Simulation summary

Au7 Rb4 Tl2 (R3̄m) was studied in r²SCAN, where its formation energy from the elements equals -0.28 eV per atom.
O2 Sr1 (Pnma) was studied in DD-RSH-CAM with spin-orbit coupling, where its computed VBM–CBM gap equals 6.95 eV.
Lu4 Nb3 O16 Sb1 (C2) was studied in r²SCAN, where its crystal density equals 7.87 g/cm^3, its signed distance to the hull of all other phases (positive above) equals 15 meV atom⁻¹ and its atomization energy per atom equals 6.73 eV per atom.
Within r²SCAN+rVV10, ordered SrZnSb₀.₅As₁.₅ (Imm2) is found to have a volume per atom of 23.8 Å³ per atom.
Mo3 S10 Ta1 Ti1 (Cm) was studied in r²SCAN, where its crystal density equals 4.81 g/cm^3, its signed distance to the hull of all other phases (positive above) equals 70 meV atom⁻¹, its atomization energy per atom equals 5.00 eV per atom and its DOS at EF equals 0.24 per eV per atom.
K2PtTe2 (Immm) was studied in r²SCAN+rVV10, where its lowest zone-centre optical mode frequency equals 48 1/cm and its highest optical phonon frequency for q → 0 including the nonanalytic term equals 187 1/cm.
Cu1 Ga1 La1 (P6̄m2) was studied in r²SCAN, where its computed VBM–CBM gap equals 0.00 eV.
Within anisotropic Eliashberg theory in r²SCAN, CaIrSi2 (Cmcm) is found to have an anisotropic Eliashberg Tc (r2SCAN) of 3.8 K.
H1 Li1 S1 (P4/nmm) was studied in r²SCAN, where its volume per atom equals 17.1 Å³ per atom. Experimentally, H1 Li1 S1 (Ama2) has a volume of 15.90 Å³/atom (diffraction).
Ca1 Cd1 I1 P1 (P6₃mc) (gap: HSE06, wavelength: 589, thickness: 500) was studied in r²SCAN with independent particles and HSE06's gap, at long wavelengths, where its independent-particle refractive index in the long-wavelength limit equals 2.52 and its static birefringence Δn (IPA) equals 0.128.
B2 Ir2 La1 (Fddd) was studied in r²SCAN, where its volume per atom equals 15.3 Å³ per atom.
Within r²SCAN+rVV10, Pd2 Se3 Te4 (R3) is found to have a formation energy from the elements of -0.20 eV per atom.
Within r²SCAN, Li2TlLuO4 (Pmc21) (remark: without LO-TO splitting) is found to have a maximum zone-center phonon frequency (no LO-TO splitting) of 649 1/cm.
Within r²SCAN, Ca1 Cu4 Mg1 (F4̄3m) is found to have a volume per atom of 15.5 Å³ per atom.
Ge2 Mg1 Pr2 (P4/mbm) was studied in PBEsol, quasi-harmonic to first order, where its average linear thermal expansion coefficient from 300 to 1000 K calculated with PBEsol equals 12.2 ×10⁻⁶ K⁻¹, its αL (directional mean, 300 K, PBEsol) equals 11.9 ×10⁻⁶ K⁻¹, its PBEsol Grüneisen parameter γ at 300 K equals 1.49 and its PBEsol thermal pressure coefficient at 300 K equals 2.46 MPa/K.
Within r²SCAN+rVV10, Hf1 Ni1 S2 (P3m1) is found to have a total magnetic moment per atom of 0.00 μB per atom.
Within r²SCAN, Ag1 O2 (P4₂/mmc) is found to have a volume per atom of 15.6 Å³ per atom.
Within a calculation of effective masses (r²SCAN on HSE06's structure, without spin-orbit coupling), TeO3 (R-3c) is found to have an average hole effective mass (r2SCAN) of 3.61 m0, an electron DOS mass of 0.58 m0, an effective electron mass mn* in the direction of lowest mass of 0.46 m0, an effective electron mass mn* in the direction of largest mass of 0.68 m0, a splitting between the lowest and next conduction bands at the conduction band minimum of 5.00 eV and a valence-band DOS effective mass of 9.33 m0.
Within LDA, H1 Tc2 (P3̄1m) is found to have a total magnetic moment per atom of 0.00 μB per atom.
Ni1 S4 Ti2 (Fd3̄m) was studied in r²SCAN, where its formation energy from the elements equals -1.34 eV per atom.
K1 Sb1 (P4₂) was studied in r²SCAN+rVV10, where its volume per atom equals 37.9 Å³ per atom. As measured, K1 Sb1 (P21/c) has a volume of 37.39 Å³/atom (diffraction).
N1 Na3 (P6/mmm) was studied in r²SCAN with spin-orbit coupling, where its signed inversion gap at the r2SCAN level (positive if normal, negative if inverted) equals -0.44 eV.
Ge2 Pb1 S3 (Cmc2₁) was studied in vdW-DF3-opt2, where its crystal density equals 5.51 g/cm^3 and its signed distance to the hull of all other phases (positive above) equals 30 meV atom⁻¹.
Within r²SCAN, Ga1 Pd1 Zr1 (P6̄2m) is found to have a formation energy from the elements of -0.79 eV per atom.
RbBO2 (Fd-3m) was studied in r²SCAN, where its volume per atom equals 10.8 Å³ per atom. Experiment gives RbBO2 (R-3c) a volume of 16.12 Å³/atom (293 K, diffraction).
Cl6 O1 Se1 W1 (C2) was studied in r²SCAN+rVV10, where its formation energy from the elements equals -1.06 eV per atom.
Hf2Si (I4/mcm) was studied in GGA-PBEsol, where its volume per atom equals 18.2 Å³ per atom.
RaBa (Pm-3m) was studied in linear response in PBEsol, where its electron-phonon coupling strength equals 0.27.
ordered In₀.₅Ga₀.₅Se₀.₅S₀.₅ (P6̄m2) was studied in r²SCAN+rVV10, where its computed VBM–CBM gap equals 1.19 eV.
Within r²SCAN+rVV10, O4 Pb1 Se1 (P2₁/c) is found to have a crystal density of 6.57 g/cm^3, a signed distance to the hull of all other phases (positive above) of -108 meV atom⁻¹ and an atomization energy per atom of 3.96 eV per atom. As measured, it has a density of 6.37 g/cm³ (293 K).
Within r²SCAN, B1 F5 Li2 (I4₁/amd) (remark: without LO-TO splitting) is found to have a maximum zone-center phonon frequency (no LO-TO splitting) of 1106 1/cm.
Within r²SCAN, of the electrons alone, Cd2AlCl5 (I222) is found to have a linear birefringence of 0.323 and a refractive index n of 1.780.